DFT results

Within PBE0, Ti substituting for Al in MgScAlO4 (R3m) (under +0.5% of biaxial strain in the (0001) plane (on the ordered crystal's own axes), 1 in 4) is found to have a calculated widest gap near the Fermi level of 4.333 eV, a calculated gap between filled and empty levels of 0.000 eV and a largest spin moment on one atom of 0.866 μB. Within r²SCAN, the (010) surface of In3GaP4 (Cm) (8.1 Å film) is found to have an ionization energy of 5.62 eV. Sn4S3O5 (P1) was studied in GGA-PBE, where its density equals 5.475 g/cm³, its mean distance to the nearest neighbour equals 2.169 Å, its lattice constant a equals 5.261 Å, its lattice constant b equals 5.724 Å, its lattice constant c equals 6.609 Å and its mean distance from O to its 3 nearest neighbours equals 2.202 Å. Within PBE+U, anti-rutile dititanium nitride is found to have a density of states within about 0.4 eV of the Fermi level of 0.468 states/eV per atom. The Ge_Si defect in PtZrSi (F-43m) (1 in 8) was studied in HSE06@PBE, where its calculated widest gap near the Fermi level equals 1.596 eV and its calculated gap between filled and empty levels equals 1.596 eV. The (100) facet of aluminum hydride (Pnnm) (8.1 Å film) was studied in HSE06@PBE, where its calculated band gap equals 3.70 eV. Experimentally, bulk AlH3 (R-3c) has an optical gap of 3.72 eV (powder, UV-vis diffuse reflectance absorption edge). Within GGA-PBEsol, the (11-20) facet of AlBAs2 (R3m) (9.2 Å film) is found to have an electron affinity of 4.59 eV. Within r²SCAN, the (100) facet of TiWO4 (Imm2) (8.0 Å film) (remark: doubtful: it includes the strain energy of another functional's geometry) is found to have a surface energy of 0.58 J/m2. AlGa4P5 (Imm2) was studied in GGA-PBE, where its volume equals 20.9 Å³/atom. The (100) surface of TiSi (Cmmm) (9.1 Å film) was studied in PET-OMat-S (machine-learned potential), where its surface energy equals 1.49 J/m2. Within MACE-MPA-0 (machine-learned potential), the (110) surface of NbP (I41md) (5.8 Å film) is found to have a surface energy of 1.88 J/m2. Na2Li2SeS3 (P3m1) was studied in PBE+D3(BJ), where its mean electron mass equals 0.43 m_e. Within GGA-PBEsol, the (100) facet of VScSr2O6 (I4/m) (11.1 Å film) is found to have a mean distance to the nearest neighbour of 1.973 Å, a distance between the film's outermost nuclei of 10.34 Å and a shortest distance between two atoms of 1.702 Å. Within PET-MAD-S 1.6 (machine-learned potential), the (10-10) surface of Ta2WN3 (P-62m) (4.5 Å film) is found to have a surface energy of 3.07 J/m2. Within GGA-PBE, MoCuKN2 (P-4m2) is found to have a density of states within about 0.4 eV of the Fermi level of 0.571 states/eV per atom. Within GGA-PBE, a (010) film of CoFe (about 10 Å thick ({110} on the underlying cubic axes), with Ti for the outermost Fe) is found to have a density of states within about 0.2 eV of the Fermi level of 0.981 states/eV per atom, a spin polarisation near the Fermi level of -33.18 % and a largest spin moment on one atom of 2.677 μB. Within r²SCAN, the V_Nb⁰ defect (next to 4 C and 2 N) in Nb2CN (Pmm2) (32-atom cell, from the pure elements) (remark: doubtful: it includes the strain energy of another functional's geometry) is found to have a defect formation energy of 4.42 eV. The (010) facet of iridarsenite (iridium diarsenide) (P21/c) (9.1 Å film) was studied in r²SCAN, where its mean distance to the nearest neighbour equals 2.399 Å, its distance between the film's outermost nuclei equals 7.904 Å and its shortest distance between two atoms equals 2.313 Å. Within r²SCAN, the (001) facet of zirconium germanate (I41/a) (5.3 Å film) is found to have a mean distance to the nearest neighbour of 1.832 Å, a distance between the film's outermost nuclei of 4.380 Å and a shortest distance between two atoms of 1.781 Å. gallium telluride (I4/mcm) was studied in MACE-MPA-0 (machine-learned potential), where its highest zone-centre vibration of the computed cell equals 214.2 cm⁻¹. Within SevenNet-l3i5 (machine-learned potential), the Ga_As⁰ defect (site 2 of 6) in Al2GaIn3As6 (P3m1) (36-atom cell, from the pure elements) is found to have a defect formation energy of 1.56 eV. Within vdW-DF-C09, the Al_Cu⁰ defect (4-fold site) in AlIn2Cu3O6 (C2/m) (36-atom cell, from the pure elements) (remark: doubtful: it includes the strain energy of another functional's geometry) is found to have a defect formation energy of -0.76 eV. Within GGA-PBE, the (100) facet of NaLuSSe (I41md) (11.2 Å film) is found to have a calculated band gap of 2.30 eV. Within GGA-PBEsol, a (11-20) film of Sr2NF (about 8 Å thick ({110} on the underlying cubic axes), with Cl for the outermost F) is found to have an electron affinity of 1.78 eV. Within LDA, the (0001) facet of β-germanium nitride (P63/m) (7.7 Å film) is found to have a surface energy of 2.40 J/m2. The (010) facet of AgMo (P21/m) (6.1 Å film) was studied in GGA-PBE, where its work function equals 4.50 eV. The N_O defect (site 2 of 3) in Zn2MgO3 (Cmc21) (8.33% N) was studied in GGA-PBE, where its lattice constant a equals 3.294 Å, its lattice constant b equals 17.16 Å, its lattice constant c equals 5.227 Å, its mean distance from the doped site to its 4 nearest neighbours equals 1.996 Å and its change in volume per atom equals 0.279 %. Within GGA-PBEsol, the La_Sr defect in cotunnite-type strontium hydride (1 in 8) (remark: doubtful) is found to have a net spin moment of the cell of 0.264 μB and a largest spin moment on one atom of 0.041 μB. Within GGA-PBEsol, the N_O defect (site 4 of 4) in BST50 (Amm2) (8.33% N) is found to have a net spin moment of the cell of 0.999 μB. Zn6Te4SSe (P-4m2) was studied in GGA-PBEsol, where its energy of formation equals -0.48 eV/atom. Within WC, Ga substituting for Hg in SrHg (Pm-3m) (1 in 16) is found to have a density of states within about 0.4 eV of the Fermi level of 0.605 states/eV per atom. The (110) facet of indium nitride (F-43m) (7.1 Å film) was studied in LDA, where its calculated band gap equals 0.62 eV. In experiments on bulk InN (zincblende, F-43m), the band gap is 0.61 eV (direct).